First-principles data

Within r²SCAN, cubic K2SnCl6 (Fm-3m) is found to have an electronic dielectric permittivity ε_el (r2SCAN meta-GGA) of 2.83.
Within r²SCAN, Pd3HgTlPb (P-6m2) is found to have a ρ(300 K) of 17.9 μΩ-cm.
KBaCu2P2 (P-3m1) was studied in r2SCAN+rVV10, where its solar absorptivity of a planar surface equals 60 %, its localized surface plasmon resonance quality factor −ε_1/ε_2 at 633 nm equals 0.00 and its optical reflectivity at a wavelength of 633 nm equals 38 %.
Na2TiO3 (C2/c) was studied in HSE06, of the electrons alone, at long wavelengths, where its birefringence magnitude equals 0.208 and its optical index n equals 1.712.
RbAg3S2 (P-3m1) was studied in r2SCAN+rVV10, where its mass density equals 4.88 g/cm³, its formation energy ΔE_cp relative to the most competing phases equals 31 meV/atom and its cohesion energy equals 3.21 eV/atom.
NaLaTe2 (R-3m) (element: Na) was studied in r2SCAN, harmonic, where its 1D u_rms(Na) at 298 K (r2SCAN) equals 0.172 angstrom.
Within r2SCAN+rVV10, CaTeBrF (P2_1/m) is found to have a formation energy of -2.45 eV/atom.
CsTaF6 (Pa-3) was studied in r2SCAN, of the electrons alone, at long wavelengths, where its optical index n equals 1.435 and its birefringence magnitude equals 0.000.
K3Nb3O6(BO3)2 (P31m) was studied in r²SCAN, where its mass density equals 3.82 g/cm³, its formation energy ΔE_cp relative to the most competing phases equals -10 meV/atom and its cohesion energy equals 6.16 eV/atom.
Within GGA-PBEsol, Li2ScIn (Fm-3m) is found to have a volume of 17.5 Å3/atom.
Within GGA-PBEsol, MgAlSiN3 (Cc) is found to have a magnetic moment per atom of 0.00 μB/atom.
CaZn2P2 (P-3m1) (temperature: 300) was studied in Boltzmann equation in PET-MAD, on a structure that the potential relaxed and DFT didn't, where its MLIP-BTE fraction of phonon thermal conductivity arising from intermode tunneling at 300 K equals 2 %, its 4ph share of the total scattering rate of heat-carrying phonons at 300 K (phonon BTE with an ML potential) equals 8 % and its MFP below which phonons contribute 50% of κ_lat at 300 K (ML potential, BTE) equals 41.1 nm.
When RbAu(IO3)4 (C2) is measured, the volume is 16.34 Å³/atom (293 K, diffraction). RbAu(IO3)4 (C2) was studied in r²SCAN, where its volume equals 17.0 Å3/atom.
Within r²SCAN, ZrFe2Si2 (I4/mmm) is found to have a volume of 14.3 Å3/atom.
As measured, Ca3Ga3TaSi2O14 (P321) has a volume of 12.35 Å³/atom (diffraction). Within r²SCAN, Ca3Ga3TaSi2O14 (P321) is found to have a volume of 12.3 Å3/atom.
Within HSE, BaHfCl6 (R-3) is found to have a theoretical VBM–CBM gap of 5.50 eV.
RbB2F7 (C2/c) was studied in r2SCAN+rVV10, where its volume equals 15.1 Å3/atom.
Within r2SCAN+rVV10, CsCaHCl2 (P4/mmm) is found to have a mass density of 3.03 g/cm³, a formation energy ΔE_cp relative to the most competing phases of 50 meV/atom and a cohesion energy of 3.57 eV/atom.
Within r2SCAN+rVV10, Ba3Au2F4 (Cmmm) is found to have a volume of 22.6 Å3/atom.
NaCrTiS4 (Pm) was studied in r2SCAN+rVV10, where its electron density-of-states effective mass equals 2.11 mₑ, its effective electron mass m_n* in the direction of lowest mass equals 0.26 mₑ, its heaviest principal electron mass equals 23.56 mₑ, its splitting between the lowest and next conduction bands at the conduction band minimum equals 0.13 eV, its density of states effective mass of holes m_dh equals 1.42 mₑ and its m_h* along the lightest direction equals 0.34 mₑ.
Within r²SCAN, Mg6HgCd2 (P-62m) is found to have a volume of 21.4 Å3/atom.
SrCa2Cd2 (P4/mbm) was studied in r²SCAN, where its solar absorptivity of a planar surface equals 25 %, its localized surface plasmon resonance quality factor −ε_1/ε_2 at 633 nm equals 1.79, its optical reflectivity at a wavelength of 633 nm equals 77 % and its luminous transmittance in daylight (10 nm film) equals 53 %.
Be(N3)Br (P2/c) was studied in r2SCAN+rVV10, where its theoretical VBM–CBM gap equals 4.36 eV.
Within r²SCAN, TiAuAl (P-6m2) is found to have a formation energy of -0.50 eV/atom.
As measured, BaB2O4 (R3c) has a volume of 13.75 Å³/atom (98 K, diffraction). BaB2O4 (C2) was studied in r2SCAN+rVV10, where its volume equals 13.8 Å3/atom.
In2N (P3m1) was studied in r2SCAN+rVV10, where its volume equals 19.2 Å3/atom.
CaAl2As2 (P6_3/mmc) was studied in r²SCAN, where its electronic dielectric permittivity ε_el (r2SCAN meta-GGA) equals 9.69.
Within HSE, K4CdAs2 (R-3m) is found to have a theoretical VBM–CBM gap of 1.28 eV.
GdCo4B4 (P4_2/n) was studied in a learned potential, quasi-harmonic to first order, on a structure that the potential relaxed and DFT didn't, where its direction-averaged linear CTE at 300 K (MLIP) equals 7.0 10⁻⁶/K, its average coefficient of linear thermal expansion between 300 and 1000 K from a machine-learned interatomic potential equals 8.5 10⁻⁶/K, its Grüneisen γ (300 K, ML potential) equals 1.43, its α_V K_T (300 K, ML potential) equals 4.39 MPa/K, its MLIP-predicted coefficient of thermal expansion α_a at 300 K equals 7.7 10⁻⁶/K and its α_b (300 K, MLIP) equals 7.7 10⁻⁶/K.
K2ZrTeO6 (Fm-3m) was studied in r²SCAN, where its magnetic moment per atom equals 0.00 μB/atom.
CsLuS2 (R-3m) was studied in r²SCAN, where its high-frequency dielectric constant equals 4.76.
Within r²SCAN, GaAlSe3 (Cmc2_1) is found to have a mass density of 4.66 g/cm³, a formation energy ΔE_cp relative to the most competing phases of 22 meV/atom and a cohesion energy of 3.64 eV/atom.